{"compound": "tetragonal calcium indium oxide Ca₃In₂O₆", "space_group": "I4/mmm", "method": "mBEEF", "calculated smallest direct gap [eV]": 2.620}
{"compound": "orthorhombic Re₂S₂TeSe", "space_group": "Imm2", "method": "HSE06", "remark": "doubtful", "calculated smallest direct gap [eV]": 0.880}
{"compound": "α-SrSiO3", "space_group": "C2/c", "method": "B3PW91", "calculated smallest direct gap [eV]": 6.822}
{"compound": "monoclinic C₁₈H₁₀Br₂O₂S₂", "space_group": "P2₁/c", "method": "r2SCAN+D3(BJ)", "calculated smallest direct gap [eV]": 1.289}
{"compound": "orthorhombic Mg₂PN₃", "space_group": "Cmc2₁", "system": "+1.2% isotropic strain within the (100) plane", "method": "DD-r2SCANH", "calculated smallest direct gap [eV]": 6.797}
{"compound": "cubic lanthanum tin oxide La₂Sn₂O₇", "space_group": "Fd3̄m", "system": "+3% [110] uniaxial strain", "method": "GW (G₀W₀@r2SCAN)", "calculated smallest direct gap [eV]": 4.418, "experimental value": "unstrained La2Sn2O7 (cubic, Fd-3m): optical gap = 3.93 eV (hydrothermal powder, 13 nm crystallites, from absorption edge, UV-vis diffuse reflectance)"}
{"compound": "cubic SeF₆", "space_group": "Im3̄m", "system": "under an applied pressure of 6 GPa", "method": "r²SCAN", "calculated smallest direct gap [eV]": 5.316}
{"compound": "triclinic C₁₈H₁₂Br₄", "space_group": "P1̄", "system": "under an applied pressure of 8 GPa", "method": "LDA", "calculated smallest direct gap [eV]": 1.005}
{"compound": "B-Ta2O5", "space_group": "C2/c", "system": "-4.5% uniaxial strain along [100], other dimensions held", "method": "HSE06", "calculated smallest direct gap [eV]": 5.117, "energy relative to the unstrained cell [meV/atom]": 27.44, "uniaxial stress, positive in tension [GPa]": -16.10, "experimental value": "unstrained Ta2O5 (Amm2): band gap = 4.0 eV (powder, diffuse reflectance)"}
{"compound": "cubic strontium zirconium fluoride SrZrF₆", "space_group": "Fm3̄m", "method": "LAK", "calculated smallest direct gap [eV]": 7.673}
{"compound": "Hf3ZrS5Se3", "space_group": "P3m1", "method": "TM", "calculated smallest direct gap [eV]": 1.055}
{"compound": "AgCu2AsS4", "space_group": "Pmn21", "method": "HSE06", "calculated smallest direct gap [eV]": 1.355}
{"compound": "tetragonal Ba₃GeSe₄", "space_group": "P4/mmm", "system": "lattice parameters set to Ba₃GeS₄ values", "method": "PBEsol", "calculated smallest direct gap [eV]": 1.143}
{"compound": "GeS2", "space_group": "P41212", "method": "HSE06", "calculated smallest direct gap [eV]": 3.462, "hole mass (harmonic mean over directions) [m_e]": 0.920}
{"compound": "AgAl3Bi2Se2", "space_group": "P-4m2", "method": "r²SCAN", "remark": "doubtful: the gap is so narrow that the bands may be crossed or inverted", "calculated smallest direct gap [eV]": 0.106}
{"compound": "tetragonal MgZnGeSiAs₄", "space_group": "I4̄", "system": "+1.2% [110] uniaxial strain", "method": "MS1", "calculated smallest direct gap [eV]": 1.320}
{"compound": "Rb2LaBiS4", "space_group": "P2/m", "system": "at 2 GPa", "method": "sX-LDA", "calculated smallest direct gap [eV]": 2.574}
{"compound": "trigonal ordered HfS₁.₂Te₀.₈", "space_group": "P3m1", "system": "+0.75% isotropic strain within the (0001) plane", "method": "HSE06+D3(BJ)", "calculated smallest direct gap [eV]": 0.738}
{"compound": "trigonal InSeCl", "space_group": "P3m1", "method": "r2SCAN+D3(BJ)", "calculated smallest direct gap [eV]": 2.109}
{"compound": "orthorhombic B₂Al₃As₄Sb", "space_group": "Imm2", "method": "revPBE0", "calculated smallest direct gap [eV]": 1.629}
{"compound": "monoclinic NaLiMgZrSe₄", "space_group": "P2/m", "system": "-1% [100] uniaxial strain", "method": "PBEsol", "calculated smallest direct gap [eV]": 0.422}
{"compound": "triclinic ScPS₄", "space_group": "P1̄", "system": "-1.5% isotropic strain within the (001) plane", "method": "r2SCAN+D3(BJ)", "calculated smallest direct gap [eV]": 2.160}
{"compound": "cubic Na₃TeF", "space_group": "Pm3̄m", "system": "+0.5% isotropic strain within the (001) plane", "method": "DSH", "calculated smallest direct gap [eV]": 4.141}
{"compound": "Bi2Si3S9", "space_group": "P63/m", "method": "HSE12", "calculated smallest direct gap [eV]": 3.126}
{"compound": "rhombohedral KNbO3", "space_group": "R3m", "system": "+2% biaxial strain in the (10-10) plane, other dimensions held", "method": "GW (G₀W₀@LDA)", "calculated smallest direct gap [eV]": 4.895}
{"compound": "monoclinic C₃₄H₁₆", "space_group": "P2₁/c", "system": "-1.5% isotropic strain within the (001) plane", "method": "r2SCAN+rVV10", "calculated smallest direct gap [eV]": 1.549}
{"compound": "triclinic CH₈N₄O₄S", "space_group": "P1̄", "method": "HSE06+D3(BJ)", "calculated smallest direct gap [eV]": 7.081}
{"compound": "orthorhombic CuO₂F", "space_group": "C222₁", "system": "-3% isotropic strain within the (001) plane", "method": "HSE06+D3(BJ)", "remark": "doubtful", "calculated smallest direct gap [eV]": 0.823}
{"compound": "monoclinic C₂₈H₁₆S₂", "space_group": "P2₁/c", "method": "r2SCAN+D3(BJ)", "calculated smallest direct gap [eV]": 2.227}
{"compound": "cubic K₃TeF", "space_group": "Pm3̄m", "method": "PBEsol", "calculated smallest direct gap [eV]": 2.452}
{"compound": "AgGaO2", "space_group": "Pna21", "method": "HSEsol", "calculated smallest direct gap [eV]": 1.784, "median energy of the optical transitions [eV]": 8.684, "experimental value": "band gap = 2.19 eV (powder)"}
{"compound": "hexagonal bismuth fluoride BiF₃", "space_group": "P6₃/mmc", "method": "HSE03", "calculated smallest direct gap [eV]": 6.529, "hole mass (harmonic mean over directions) [m_e]": 1.603, "median energy of the optical transitions [eV]": 8.952}